Calculated properties

ZnSiO₃ [R3c, rhombohedral] was studied in HSE06, where its calculated direct gap Eg^dir equals 5.83 eV.
Within HSE06, GeO₂ [Pnma, orthorhombic] is found to have a calculated direct gap Eg^dir of 4.20 eV, a volumetric mass density of 6.02 g/cm³ and a ΔE vs. competing phases of 31 meV/atom. Experimentally, GeO2 (rutile, P42/mnm) has a band gap of 4.6 eV. Experimentally, GeO2 (α) has a density of 6.239 g/cm³.
LiFe2NbO6 [Pbcn] was studied in HSE06, where its calculated direct gap Eg^dir equals 3.30 eV.
Within HSE06, Zn₂NCl [Pna2₁, orthorhombic] is found to have a calculated direct gap Eg^dir of 3.56 eV, a volumetric mass density of 4.27 g/cm³ and a ΔE vs. competing phases of -67 meV/atom. When Zn2NCl (Pna21) is measured, the band gap is 3.21 eV.
Within r2SCAN+rVV10, Y₃SbO₇ [P2₁/c, monoclinic] is found to have a calculated direct gap Eg^dir of 2.52 eV.
Within HSE06, MgHg2Se3 [Imm2] is found to have a calculated direct gap Eg^dir of 0.97 eV.
Within r2SCAN, AgPdNbO₄ [Imma, orthorhombic] is found to have a calculated direct gap Eg^dir of 0.09 eV.
CaY2Ag2O5 [C2/m] was studied in r2SCAN, where its calculated direct gap Eg^dir equals 2.95 eV.
SrC₂ [Pa3̄, cubic] was studied in HSE06, where its calculated direct gap Eg^dir equals 4.84 eV.
HgBeS₂ [I4̄2d, tetragonal] was studied in HSE06, where its calculated direct gap Eg^dir equals 2.53 eV, its volumetric mass density equals 5.94 g/cm³ and its ΔE vs. competing phases equals 39 meV/atom.
Within HSE06, double perovskite Sr₂AlTaO₆ is found to have a calculated direct gap Eg^dir of 5.23 eV and a calculated band-gap energy (incl. SOC) of 5.13 eV.
Within HSE06, Cu₂₀Zn₃Be₇O₄₀ [P3m1, trigonal] is found to have a calculated direct gap Eg^dir of 1.43 eV.